DFT-LDA gives MgCd2S3 (space group P63mc) (-1% biaxial strain in the (10-10) plane) a calculated smallest direct gap of 1.369 eV.
DFT-LDA gives SnPbSiO₆ (space group P2) a density of 4.350 g/cm³, a mean distance to the nearest neighbour of 1.760 Å, a lattice constant a of 5.527 Å, a lattice constant b of 6.203 Å, a lattice constant c of 5.632 Å and a β of the conventional cell of 117.2 °.
CHGNet 0.3.0 (machine-learned potential) predicts that ZrO2 (space group Fm-3m) has a volume of 11 Å³/atom. Measurements on it find a volume of 11.34 Å³/atom (diffraction).
DFT (PBEsol) gives Tl₂RbBiI₆ (space group Fm3̄m) a calculated smallest direct gap of 2.468 eV.
hybrid DFT (HSE06) gives ScGa₂AlN₄ (space group P4̄2m) (at p = 4 GPa) a calculated smallest direct gap of 4.376 eV.
DFT (PBEsol) predicts that TiSiC₂ (space group P3m1) (keeping the TaSiC₂ lattice) has a mean distance to the nearest neighbour of 1.962 Å and a mean distance from the Ti site to its 4 nearest neighbours of 2.040 Å.
HSE06@PBE predicts that LuYAl₂O₆ (space group R32) has a calculated smallest direct gap of 7.231 eV.
SCAN predicts that a sheet of Mg3SnO4 (remark: doubtful) has an electron affinity of 2.8 eV.
SevenNet-l3i5 (machine-learned potential) gives ScInGa₂O₆ (space group Cm) a formation energy of -2.1 eV/atom.
DFT-LDA gives a freestanding sheet of titanium(IV) sulfide (keeping the TiSe₂ lattice) (remark: without LO-TO splitting) a highest zone-center phonon of 349 cm-1.
SevenNet-l3i5 (machine-learned potential) gives FePtNi₂ (space group R3̄m) (uniaxial [0001] strain of +0.5%) a volume of 13 Å³/atom.
DFT (r2SCAN) predicts that Ga₂AlAsSb₂ (space group Imm2) ((001) in-plane biaxial strain of -2%) has a volume of 26 Å³/atom.
DFT-LDA predicts that SnGe₃SSe₃ (space group Pm) has a bulk modulus of 42 GPa.
SevenNet-l3i5 (machine-learned potential) predicts that Mn2PtZn (space group P4/mmm) has a shear modulus (Hill average) of 32.46 GPa, a Young's modulus (Hill average) of 88.48 GPa and a highest zone-centre vibration of the computed cell of 225.6 cm⁻¹.
PBE0 predicts that TiGe2O6 (space group C2) (+2.25% biaxial strain in the (001) plane) has a calculated band gap of 6.7 eV.
LAK predicts that iron trigallide (space group P4₂/mnm) ((001) in-plane biaxial strain of -1.2%) has an electron effective mass of 0.92 m_e.
optB88-vdW predicts that Ca2MoFeSi2 (space group P-4m2) (at 1.5 GPa) has a magnetic moment of 0.4 μB/atom.
DFT (PBE) gives hafnium titanate (space group I4₁md) (at p = 15 GPa) a volume of 11 Å³/atom.
EAM (force field) predicts that TaMo (space group Cmmm) ((100) in-plane biaxial strain of +0.75%) has a volume of 17 Å³/atom.
DFT (PBEsol) gives a freestanding sheet of Ge₂CO₂ (biaxial in-plane strain ε = +1.5%) a mean distance to the nearest neighbour of 1.844 Å, a height between the outermost atoms of 4.089 Å, a shortest distance from C to its first shell of neighbours of 1.938 Å and a longest distance from C to its first shell of neighbours of 1.938 Å.
r2SCAN+D4 predicts that Mg₂CdZnO₄ (space group P4mm) (uniaxial [110] strain of +1.6%) has a calculated smallest direct gap of 2.761 eV.
LAK predicts that AlBNAs (space group R3m) (at p = 2 GPa) has a density of states within about 0.2 eV of the Fermi level of 0.142 states/eV per atom.
DFT (PBEsol) gives TiOF (space group R-3m) (+0.5% biaxial strain in the (0001) plane) a strain normal to the (0001) plane of -0.728 %.
Stillinger-Weber (force field) predicts that CdZnSe₂ (space group P4̄m2) has a volume of 25 Å³/atom.